First-principles data

crystal, space group, case, functional, remark, result, observed
ZnCdTe2, I-42d, -, DFT (PBEsol), -, energy relative to the R3m phase -16.30 meV per atom, -
Hf3TiS5Se3, P3m1, -, optPBE-vdW, -, mean atomic volume 23.8 Å^3/atom, -
Cr2RhAu5, I4/mmm, -, WC, -, calculated energy gap 0.00 eV, -
Pd5FeCo2, I4/mmm, -, DFT-LDA, -, total magnetic moment per atom 1.06 μB per atom, -
KTlI2, R3m, +3% uniaxial strain along [11-20], SG4, without LO-TO splitting, maximum zone-center phonon frequency (no LO-TO splitting) 104 cm^-1, -
In2Co, I4/mcm, -, PET-OMat-S (machine-learned potential), -, heat of formation 0.01 eV atom⁻¹, -
Cd4PbTe2Se3, Cm, -, SCAN, -, calculated energy gap 1.52 eV, -
Ge4As7N, R3, at the lattice parameters of Si4As7N, vdW-DF2, -, calculated energy gap 0.00 eV, -
Zn4Mg3S5Se2, R3m, -, r²SCAN+rVV10, -, mean atomic volume 21.6 Å^3/atom, -
Ti4IrAu, P4/mmm, -, DFT (PBEsol), -, density of electronic states g(E) within roughly 0.2 eV on either side of the Fermi level 0.498 states/eV per atom; Voigt–Reuss–Hill shear modulus 73.32 GPa; modulus of elasticity (Hill average) 192.0 GPa; elastic constant C11 276.3 GPa; elastic constant C12 105.4 GPa; elastic constant C13 143.5 GPa, -
Ti3C2As, P6_3/mmc, -, r²SCAN+D3(BJ), -, density of electronic states g(E) within roughly 0.4 eV on either side of the Fermi level 0.414 states/eV per atom, -
Heusler Co2MnSi, -, +4.5% (110) biaxial strain, DFT (PBEsol), -, mean atomic volume 11.4 Å^3/atom, unstrained Co2MnSi (Fm-3m): volume = 11.09 Å³/atom (diffraction)
CaO3, Aea2, -, DFT (PBEsol), -, lowest q = 0 optical phonon frequency ν_opt (minus sign if imaginary) 88.85 cm^-1; mean clamped-ion dielectric constant 3.281; isotropically averaged refractive index n(λ → ∞) 1.811, -
In2Rh3Mg, P-3m1, -, DFT (PBEsol), without LO-TO splitting, maximum zone-center phonon frequency (no LO-TO splitting) 281 cm^-1, -
SrHfO3, Cmcm, on the lattice of SrPtO3, HSE06 hybrid DFT, without LO-TO splitting, maximum zone-center phonon frequency (no LO-TO splitting) 845 cm^-1, -
ZnGeP2, I-42d, on the lattice of ZnGeAs2, DFT (PBEsol), without LO-TO splitting, maximum zone-center phonon frequency (no LO-TO splitting) 325 cm^-1, unstrained ZnGeP2 (I-42d): highest zone-centre phonon = 399 cm⁻¹ (optical phonon spectroscopy)
ZrTe (zirconium monotelluride), P4/nmm, -, r²SCAN+D3(BJ), -, lowest q = 0 optical phonon frequency ν_opt (minus sign if imaginary) 61.29 cm^-1, -
Hg3CdS3Te, Pmn2_1, -, HSE06 hybrid DFT, -, calculated energy gap 0.68 eV, -
AgBaP, P-6m2, -, DFT-LDA, -, mean atomic volume 24.5 Å^3/atom, AgBaP (P63/mmc): volume = 25.76 Å³/atom (diffraction)
Rh4TiHf3Sb4, P-43m, -, DFT (PBEsol), -, heat of formation -0.92 eV atom⁻¹, -
Cu2Li3, Fmmm, -, DFT (PBEsol), -, mean atomic volume 14.4 Å^3/atom, -
AgBrCl, P2_1/m, -, vdW-DF3-opt2, doubtful: it includes the strain energy of another functional's geometry, heat of formation -0.49 eV atom⁻¹, -
CsRb3AuICl2, Pm, -, r2SCAN meta-GGA, doubtful, effective mass of electrons 0.79 mₑ, -
SnZn2AuCa, I4mm, -, SG4, -, density of electronic states g(E) within roughly 0.2 eV on either side of the Fermi level 0.427 states/eV per atom, -